With MACE-MPA-0 (machine-learned potential), we obtain for ZrNb₃O₈ (I4̄2m) (-0.75% equibiaxial strain in (110)) a volume of 11 Å³ per atom. Calculations on InPO₃ (R3m) with LDA yield a volume of 11 Å³ per atom. With PBE, we obtain for Si₃C₂ (Imm2) a volume of 12 Å³ per atom. Calculations on ordered TiGe₀.₂₅Si₁.₇₅ (C2) with SevenNet-0 (machine-learned potential) yield a volume of 14 Å³ per atom. Calculations on RuVO₄ (Cmmm) (+1% equibiaxial strain in (001)) with CHGNet 0.3.0 (machine-learned potential) (remark: doubtful: it relaxed to a cell whose proportions differ from the given one's by over 8%) yield a volume of 11 Å³ per atom. Calculations on AlGa₂YP₄ (Pm) with MACE-MPA-0 (machine-learned potential) yield a volume of 23 Å³ per atom. With LDA, we obtain for Al₂NiTi (Fm3̄m) (remark: doubtful) a volume of 13 Å³ per atom. With SevenNet-l3i5 (machine-learned potential), we obtain for Hf₂N₂S (Immm) a volume of 17 Å³ per atom. With r2SCAN, we obtain for V₂Hf₂GeSi (P4mm) a volume of 16 Å³ per atom. With PBE+D3(BJ), we obtain for WSeS (P6̄m2) a volume of 19 Å³ per atom. Calculations on SnCoAu₂ (P6̄m2) with PBE (remark: not the ground state) yield a volume of 20 Å³ per atom. Calculations on IrCuAl (Pmmm) with PBEsol yield a volume of 16 Å³ per atom. Calculations on Zr₂LaKO₆ (I4̄2m) (+1.6% equibiaxial strain in (001)) with PET-MAD-S 1.6 (machine-learned potential) yield a volume of 14 Å³ per atom. Calculations on Mn2NBr (R-3m) with r2SCAN (remark: not the ground state; doubtful) yield a volume of 16 Å³ per atom. Calculations on RuWO₄ (P4̄2₁m) with PET-OMat-S (machine-learned potential) yield a volume of 11 Å³ per atom. Measurements on unstrained NbAs (I41md) find a volume of 17.39 Å³/atom (diffraction). With LDA, we obtain for NbAs (I4₁md) (+2% equibiaxial strain in (110)) a volume of 18 Å³ per atom.